C20H17F5N2O2 (P1): calculated and measured properties

Volume. Measurements give 10.54 Å³/atom (293 K, diffraction). Calculations give 9.28 Å³/atom with r2SCAN+rVV10.